First-principles data

Compound & Space group & System & Theory & Remark & Result & experimental value \\
\hline
RuPt2 & I4/mmm, No. 139 & - & GGA-PBEsol & - & volume 14.5 Å3/atom & - \\
SrCaSnO4 & Cmcm, No. 63 & - & GGA-PBEsol & - & me* 0.36 m_0 & - \\
(110)-oriented TiAl8 surface & I4/mmm, No. 139 & 12.2 Å film & r²SCAN & - & average distance from each atom to its closest neighbor 2.753 Å; distance between the top and bottom atomic planes of the slab 10.02 Å; shortest interatomic distance 2.725 Å & - \\
(001)-oriented pyrite PdN2 surface & - & 9.7 Å film & vdW-DF-C09 & doubtful: it includes the strain energy of another functional's geometry & surface energy γ 0.52 J m⁻² & - \\
Ta2NbMo13 & P4/mmm, No. 123 & - & GGA-PBEsol & - & Debye temperature (elastic) 442.1 K & - \\
(001)-oriented MnCoPt2Ni2 surface & P2/m, No. 10 & 19.0 Å film & HISS & - & workfunction 4.56 eV & - \\
B20 RuGe & - & - & r²SCAN+D3(BJ) & - & calculated ε(lowest unoccupied) − ε(highest occupied) 0.189 eV & - \\
BeSe & - & As substituting for Se in a sheet, 12.5% As & r²SCAN+D3(BJ) & doubtful & workfunction 5.69 eV & - \\
NbWS3Se & Pm, No. 6 & nanosheet, 1 layer & HISS & doubtful & workfunction 5.89 eV & - \\
(010)-oriented CuMoO4-III surface & - & 14.5 Å film & r²SCAN & not the ground state; doubtful: two programs disagree under PBEsol & net magnetic moment μ 0.17 μB per atom & - \\
MnNiSn & P63/mmc, No. 194 & - & rMS-RPBEl & - & DOS near EF (about ±0.2 eV) 0.597 states/eV per atom; near-EF spin polarization -51.98 %; highest spin magnetic moment among all atomic sites 3.679 μ_B & - \\
Ba2Mg4Sn3Sb & P-4m2, No. 115 & neutral argon at an interstitial site, 30-atom cell & BEEF-vdW & doubtful & DOS near EF (about ±0.4 eV) 0.257 states/eV per atom & - \\
Rb4K8Tl4SeCl15 & Cm, No. 8 & - & r²SCAN+D3(BJ)-ATM & - & calculated widest DOS gap near the Fermi level EF 3.179 eV; calculated ε(lowest unoccupied) − ε(highest occupied) 0.491 eV & - \\
Sr2NiCuP2 & P-6m2 & (11-20) surface, 9.9 Å film & HSE & - & workfunction 3.40 eV & - \\
(100)-oriented Ba4AsBr5 surface & Immm, No. 71 & 4.9 Å film & HSE & - & calculated lowest direct band-gap energy E_dir 2.303 eV & - \\
Cd2HgS2Te & I-4m2, No. 119 & bismuth at the tellurium position, 1 in 5 & PBEsol+SOC & doubtful: the moment doesn't fit the electron count, so bands are partly filled on this k-mesh & total magnetic moment per cell 0.708 μ_B; highest spin magnetic moment among all atomic sites 0.158 μ_B; largest magnitude of the atomic orbital moment μL 0.121 μ_B & - \\
Ti6Ir7Al16 & Fm-3m, No. 225 & gold at the titanium position, 1 in 6 & MS-PBEl & doubtful: it includes the strain energy of another functional's geometry & ΔE_sub -0.26 eV & - \\
FePdNi6 & P-6m2, No. 187 & - & r²SCAN+rVV10 & - & DOS near EF (about ±0.4 eV) 1.030 states/eV per atom; near-EF spin polarization -71.01 %; highest spin magnetic moment among all atomic sites 3.237 μ_B & - \\
MgV2Ga4 & I4/mmm, No. 139 & neutral magnesium vacancy, 28-atom cell, from the pure elements & r²SCAN & - & formation energy E_f 0.36 eV & - \\
(10-11)-oriented hexagonal diamond Si surface & - & 7.3 Å film, hydrogen-capped & TASK & - & calculated VBM–CBM gap 1.59 eV & bulk Si (4-layer polytype, P63/mmc): band gap 1.2 eV (optical transmission) \\
CaAg2Zn2 & I4/mmm, No. 139 & indium at the silver position, 1 in 10 & LDA & doubtful: it includes the strain energy of another functional's geometry & ΔE_sub -0.22 eV & - \\
La3GaO & C2/m & - & HSE & - & DOS near EF (about ±0.4 eV) 0.652 states/eV per atom & - \\
(10-10)-oriented Ti2Mn3Si surface & P63/mmc, No. 194 & 4.1 Å film & GGA-PBEsol & - & DOS near EF (about ±0.2 eV) 1.339 states/eV per atom; near-EF spin polarization -16.89 %; highest spin magnetic moment among all atomic sites 3.173 μ_B & - \\
Sr4Sb2N & - & (100) film, about 10 Å thick (on the ordered crystal's own axes), with Bi for the outermost Sb & HSE & - & calculated VBM–CBM gap 0.00 eV & - \\
TaPt & Pmma, No. 51 & - & GGA-PBEsol & - & DOS near EF (about ±0.4 eV) 0.552 states/eV per atom; isotropic shear modulus μ (Hill approximation) 131.7 GPa; VRH Young's modulus 340.0 GPa; isotropic Poisson ratio (VRH) 0.291; polycrystalline longitudinal elastic wave velocity vl 4.770 km/s; vt (polycrystal) 2.590 km/s & - \\
YSc4In3N8 & Pm & neutral Sc vacancy (site 3 of 4), 32-atom cell & r²SCAN & - & total magnetic moment per cell 2.996 μ_B; highest spin magnetic moment among all atomic sites 0.454 μ_B & - \\
Co4NiCu & P-6, No. 174 & neutral cobalt antisite on the nickel site, 36-atom cell & GGA-PBEsol & - & DOS near EF (about ±0.4 eV) 1.004 states/eV per atom; near-EF spin polarization -64.96 %; total magnetic moment per cell 43.19 μ_B; highest spin magnetic moment among all atomic sites 1.677 μ_B & - \\
Al2V2O7 & C2/c, No. 15 & - & r²SCAN+D3(BJ)-ATM & - & volume 11.3 Å3/atom & - \\
Cu2GeSe2Te & Imm2 & (100) surface, 8.1 Å film & WC & - & DOS near EF (about ±0.2 eV) 0.104 states/eV per atom & - \\
ordered Cd0.4Zn0.6Te0.2S0.2Se0.6 & Pm, No. 6 & - & PET-OMat-S (machine-learned potential) & - & bulk modulus 48 GPa & - \\
(010)-oriented Pd2NiTe2 surface & Ibam, No. 72 & 16.9 Å film & HSE & doubtful: it includes the strain energy of another functional's geometry & surface energy γ 0.18 J m⁻² & - \\
AgCo4MnTe5Se3 & Cm, No. 8 & - & GGA-PBEsol & - & net magnetic moment μ 0.28 μB per atom & - \\